DFT results

Formula, Space group, System, Functional, Result, experiment
antifluorite Rb2S, Fm-3m, -, DFT-PBE, volume 40.0 Å³/atom, volume 37.31 Å³/atom (diffraction)
V₂FeS₄, "C2/m, monoclinic", "double counting: fixed, kelvin: 600", "PBEsol+DMFT at 600 K with a fixed double counting, paramagnetic", paramagnet's gap by DMFT 0.0 eV; paramagnet's largest lasting local moment along one axis by DMFT 2.8 μB; largest instantaneous local moment along one axis by DMFT 2.97 μB, -